First-principles data

tungsten triselenide (WSe3) (Pm-3m) was studied in DFT (r2SCAN) (remark: doubtful: it includes the strain energy of another functional's geometry), where its E_f equals 0.23 eV atom⁻¹.
Within PET-MAD-S 1.6 (machine-learned potential), gallium bismide (GaBi) (R-3m) is found to have a relative energy E_rel vs. the CsCl-type polymorph of 23.72 meV atom⁻¹.
Within DFT (PBE), WTiNa2O6 (R3) (remark: doubtful) is found to have a hole effective mass mh* harmonically averaged over directions of 2.643 m₀.
Within PBEsol+U, hedenbergite (FeCaSi2O6) (-2.25% uniaxial strain along [001], other dimensions held) is found to have a largest single-site spin moment (m_max) of 3.667 μB.
lanthanum yttriate (LaYO3) (P3m1) (-1% biaxial strain in the (10-10) plane) was studied in DFT (PBEsol), where its calculated minimum direct band gap equals 4.320 eV.
Within PET-OMat-S (machine-learned potential), Ga2PAs (P-4m2) (on the lattice of In2PAs) is found to have a C44 of 32.55 GPa, a Poisson's ratio from the Hill-averaged bulk and shear moduli of -0.051, a longitudinal acoustic velocity (polycrystalline average) of 3.977 km s⁻¹, a transverse wave speed cT in a polycrystalline solid of 2.879 km s⁻¹ and an elastic-constant Debye temperature TD of 304.9 K.
Zr3HfO8 (Pmmm) was studied in DFT (r2SCAN) (remark: doubtful), where its electron effective mass equals 0.81 m₀.
Within MACE-MPA-0 (machine-learned potential), In3PAsN (Pm) is found to have a bulk modulus B of 72 GPa.
Zr3Hf3O2 (C2) (+2% biaxial strain in the (001) plane) was studied in DFT (PBEsol), where its electronic DOS in a window of about ±0.2 eV centered on the Fermi energy equals 0.654 states/eV per atom, its E_strain equals 11.22 meV atom⁻¹ and its ⟨σ∥⟩ (tension positive) equals 5.305 GPa.
Sn2Ba2O5Te (I422) (at 2 GPa) was studied in DFT (PBEsol), where its volume per atom equals 17.3 Å3/atom.
Ti3SrBa2O9 (Cm) was studied in DFT (PBEsol), where its minimum first-shell distance around Ba equals 2.757 Å and its d_max from Ba to its first coordination shell equals 2.885 Å.
Within DFT-LDA, chalcopyrite ZnSnAs2 (I-42d) is found to have a GH of 32.46 GPa, a modulus of elasticity (Hill average) of 83.23 GPa, a C11 of 91.44 GPa, a C12 of 50.05 GPa, a C13 of 48.96 GPa and a C33 of 94.14 GPa. In experiments on it, the Young's modulus is 97.7 GPa.
Within DFT (r2SCAN), Nb2FeNaO6 (P4/mmm) is found to have an electronic DOS in a window of about ±0.2 eV centered on the Fermi energy of 0.361 states/eV per atom, a degree of spin polarisation around EF of -58.67 % and a largest single-site spin moment (m_max) of 3.302 μB.
Within PW91, GaInSe2 (P4/mmm) is found to have a softest optical mode frequency at q = 0 (negative if unstable) of 25.30 cm^-1.
Within B3LYP, O3-potassium chromium disulfide (-3.6% biaxial strain in the (0001) plane) is found to have a magnetic moment per atom of 0.75 μB/atom.
Within HSE06+D3(BJ), magnesium titanium trioxide (MgTiO3) (P4mm) is found to have a calculated minimum direct band gap of 5.028 eV. In the lab, MgTiO3 (geikielite, R-3) shows a band gap of 3.7 eV.
Within DFT (r2SCAN), Ni4B3 (C2/c) is found to have an electronic DOS in a window of about ±0.4 eV centered on the Fermi energy of 0.422 states/eV per atom.
Within PET-OMat-S (machine-learned potential), VSi4C5 (R3m) (remark: without LO-TO splitting) is found to have an ω_max(Γ) of 857 cm^-1.
Within DFT (PBEsol), wurtzite InSb (P63mc) (+0.75% uniaxial strain along [1-100]) is found to have a volume per atom of 34.8 Å3/atom. As measured, unstrained InSb (F-43m) has a volume of 33.85 Å³/atom (diffraction).
A free-standing 2D crystal of WSSe (+2% biaxial strain in its plane) was studied in SCAN (remark: doubtful), where its E_vac − E_CBM equals 4.52 eV.
ScInN2 (P3m1) (at 6 GPa) was studied in DFT (PBEsol), where its volume per atom equals 14.2 Å3/atom.
Within r2SCAN+D3(BJ), C (Fd-3m) (+1% biaxial strain in the (111) plane) is found to have a volume per atom of 5.7 Å3/atom. Experimentally, unstrained C (Fd-3m) has a volume of 5.67 Å³/atom (323 K, diffraction).
Within PET-OMat-S (machine-learned potential), Cu4Ni (R-3m) is found to have a GH of 60.05 GPa, a modulus of elasticity (Hill average) of 159.6 GPa, a C11 of 260.8 GPa, a C12 of 112.4 GPa, a C13 of 94.30 GPa and a C33 of 272.4 GPa.
Within DFT (PBEsol), Ga2AlAs3 (Imm2) (+1.6% biaxial strain in the (001) plane, other dimensions held) is found to have an E_strain of 5.603 meV atom⁻¹ and a ⟨σ∥⟩ (tension positive) of 2.403 GPa.